DFT results

Within HSE12, PdRhCo3 (Cmmm) (remark: doubtful: the cell isn't fully relaxed) is found to have a V/N of 13.3 Å^3/atom.

Ba₂SrMn₂O₈ (R3̄m, rhombohedral) was studied in optB88-vdW, where its magnetic moment per atom equals 0.31 Bohr magnetons per atom.

NaCu₂VSe₄ (P4̄2m, tetragonal) was studied in HISS+SOC, where its lowest optical-branch frequency at the BZ center (negative for an imaginary mode) equals 57.23 cm⁻¹.

Within DFT-PBEsol, Rb2Li2SrP2 (R-3m) is found to have a Voigt–Reuss–Hill shear modulus of 5.17 GPa, a Hill Young's modulus E_H of 12.48 GPa, a C11 of 38.99 GPa, a C12 of -0.45 GPa, a C13 of 2.52 GPa and a C33 of 4.26 GPa.

Within DFT (LDA), rhombohedral LaAlO₃ (R3̄c, rhombohedral) is found to have a V/N of 10.5 Å^3/atom. Experimentally, it has a volume of 10.85 Å³/atom (diffraction).

Nb3Mo2WRu3Ni3 (P-1) was studied in vdW-DF2, where its electronic DOS in a window of about ±0.4 eV centered on the Fermi energy equals 0.799 states/eV per atom.

Within r2SCAN+SOC, VIr₂Rh (P4/mmm, tetragonal) (-2% biaxial strain in the (110) plane) is found to have a theoretical E_gap of 0.00 eV.

Within WC, Fe2InGe (Fm-3m) (remark: not the ground state) is found to have an electronic DOS in a window of about ±0.2 eV centered on the Fermi energy of 1.463 states/eV per atom, an average Fermi velocity of 2.369 10⁵ m/s, a near-E_F spin polarization of -48.79 % and a largest on-site spin moment of 1.545 Bohr magnetons.

MgHfCu₂Ga₂ (P3̄m1, trigonal) was studied in DFT (r2SCAN), where its V/N equals 15.9 Å^3/atom.

CsAgCdSe₂ (Cmme, orthorhombic) was studied in SevenNet-0 (machine-learned potential), where its ΔH_f equals -0.71 eV atom⁻¹.

Within hybrid DFT (HSE06), MgInAlO4 (Imma) is found to have a theoretical lowest direct band-gap energy E_dir of 4.393 eV.

PbCd₃Se₄ (I4̄2m, tetragonal) was studied in LAK (remark: doubtful: it includes the strain energy of another functional's geometry), where its ΔH_f equals -0.72 eV atom⁻¹.